Computed values

With hybrid DFT (HSE06), we obtain for AgAs₂Ga₃Se₂ [P4̄m2] a theoretical energy gap of 1.03 eV.

With DFT (PBEsol), we obtain for Ge₂NbO₆Ru [R3] a theoretical energy gap of 0.00 eV.

Calculations on CuAu2AgIn [P3m1] with PBEsol+SOC yield a theoretical energy gap of 0.00 eV.

With WC, we obtain for Al₅As₄Bi₃In₂ [R3m] (+1.6% [11̄00] uniaxial strain, lateral dimensions fixed) a theoretical energy gap of 0.00 eV.

With HSE12, we obtain for GeSiO4 [P2221] a theoretical energy gap of 7.18 eV.

Calculations on Al₃Ga₂InN₆ [Cm] (biaxially strained by +1.5% in the (001) plane) with HSEsol yield a theoretical energy gap of 3.45 eV.

With r²SCAN0, we obtain for AsLuO₆Sr₂ [C2/m] a theoretical energy gap of 6.78 eV.

Calculations on In₂Ni₃Pd₃Sn₄ [Imm2] with r²SCAN+rVV10 yield a theoretical energy gap of 0.00 eV.

Calculations on Al2C [P63/mmc] with HISS yield a theoretical energy gap of 0.64 eV.

Calculations on BaLaO₆RuSr [R3] (uniaxially strained by +3% along [112̄0]) with PBEsol+DMFT (remark: not the ground state) yield a theoretical energy gap of 1.15 eV.

Calculations on FrLuTe₂ [P6₃/mmc] with r²SCAN+SOC yield a theoretical energy gap of 1.39 eV.

Calculations on Re₄S₄Se₃Te [R3m] with hybrid DFT (HSE06) yield a theoretical energy gap of 0.48 eV.

Calculations on CoNiZr₂ [P2₁/m] (P = 8 GPa) with PBEsol+DMFT yield a theoretical energy gap of 0.00 eV.

Calculations on Sn2Ge3C [P3m1] with DFT (r2SCAN) yield a theoretical energy gap of 0.00 eV.

With GW (G0W0@PBE), we obtain for beta-cristobalite SiO2 [I-42d] a theoretical energy gap of 8.94 eV. In the lab, SiO2 (phase not stated) shows a band gap of 9.0 eV (indirect).

Calculations on CdSiN2 [I-42d] (at 6 GPa) with PBEsol+D3(BJ) yield a theoretical energy gap of 1.91 eV.

Calculations on CaCdCu₄ [F4̄3m] with HISS+SOC yield a theoretical energy gap of 0.00 eV.

Calculations on B₆Nb₂Ti [R3̄m] with hybrid DFT (HSE06) yield a theoretical energy gap of 0.00 eV.

With GW (G0W0@r²SCAN), we obtain for CsCl-type strontium telluride [Pm3̄m] a theoretical energy gap of 1.56 eV. Measurements on SrTe (Fm-3m) find a smallest direct gap of 3.6 eV (optical spectroscopy).

Calculations on Br₄HgLi₂ [I4̄2m] (P = 1 GPa) with mTASK yield a theoretical energy gap of 3.75 eV.

Calculations on Zr2S2SeTe [Cm] with HSE03 yield a theoretical energy gap of 0.62 eV.

Calculations on Ag₂GeHgS₄ [I4̄] with SCAN yield a theoretical energy gap of 0.73 eV.

Calculations on ScZnGa5 [P4/mmm] (on the lattice of YZnGa5) with r²SCAN+SOC yield a theoretical energy gap of 0.00 eV.

With hybrid DFT (HSE06), we obtain for B₂NP [P4̄m2] (P = 2 GPa) a theoretical energy gap of 1.29 eV.

With hybrid DFT (HSE06), we obtain for AlCuW [P4/nmm] a theoretical energy gap of 0.00 eV.

Calculations on S₄Sc₂Sr [I422] (in the unit cell of SrAl₂S₄) with hybrid DFT (HSE06) yield a theoretical energy gap of 2.50 eV.

Calculations on MgPtPd2 [P4/mmm] with rVV10 yield a theoretical energy gap of 0.00 eV.

Calculations on IrRhPt10 [I4/mmm] (at 4.5 GPa) with hybrid DFT (HSE06) yield a theoretical energy gap of 0.00 eV.

Calculations on AcK₂SbTe₄ [P2/m] with DSH yield a theoretical energy gap of 1.85 eV.

Calculations on As₃GaNi₄ [P6̄m2] with PBEsol+DMFT yield a theoretical energy gap of 0.00 eV.

Calculations on BiOS₂Sb [P4/nmm] with TASK yield a theoretical energy gap of 0.61 eV.

Calculations on sodium hexafluorohafnate (Na₂HfF₆) [P6̄2m] with hybrid DFT (HSE06) yield a theoretical energy gap of 9.75 eV.